DFT results

Formula, Symmetry, Case, Theory, Result, measured
ordered Sn1.5Ge1.5N4, P-6, -, r2SCAN, a-axis lattice constant 8.443 Å; unit cell dimension c 3.250 Å, -
Cd3Hg2Se2Te3, Cm, "point defect Ag_Hg (next to 4 Te), on 1 of 6 sublattice sites", r2SCAN, a-axis lattice constant 7.809 Å; lattice parameter b 4.516 Å; unit cell dimension c 18.64 Å; average distance from the dopant site to its 4 nearest neighbors 2.738 Å; relative change in mean atomic volume -1.052 %, -
ZrOsP, P-62m, "point defect Ta_Zr, dopant: Ta, 16.7%", r2SCAN, a-axis lattice constant 6.387 Å; unit cell dimension c 3.872 Å; average distance from the dopant site to its 15 nearest neighbors 2.959 Å; relative change in mean atomic volume -1.256 %, -
CoNiCu2, Cm, "point defect Al_Co (next to 2 Co, 5 Cu and 5 Ni), on 1 of 6 sublattice sites", PBE, a-axis lattice constant 8.427 Å; lattice parameter b 2.516 Å; unit cell dimension c 8.800 Å; average distance from the dopant site to its 12 nearest neighbors 2.550 Å; relative change in mean atomic volume 0.836 %, -
Re2C, P6_3/mmc, -, PBEsol, a-axis lattice constant 2.839 Å; unit cell dimension c 9.833 Å, "a = 2.842, c = 9.858 Å (powder XRD)"
Hg2SSe, Pmc21, -, PBEsol, a-axis lattice constant 4.248 Å; lattice parameter b 7.365 Å; unit cell dimension c 6.945 Å; density 7.829 g/cc; mean nearest-neighbour distance 2.577 Å; shortest interatomic distance 2.552 Å, -
calcium titanate, R-3, -, r2SCAN, a-axis lattice constant 5.296 Å; unit cell dimension c 15.05 Å; density 3.706 g/cc; mean nearest-neighbour distance 1.969 Å; average bond length from Ti to its 6 closest atoms 1.992 Å, "CaTiO3 (orthorhombic perovskite, Pnma): density 4.03 g/cm³"
YLuAsBi, R3m, "S substituting for Bi, 14.3% S", PBE, a-axis lattice constant 4.201 Å; unit cell dimension c 20.84 Å; average distance from the dopant site to its 6 nearest neighbors 2.961 Å; relative change in mean atomic volume -2.410 %, -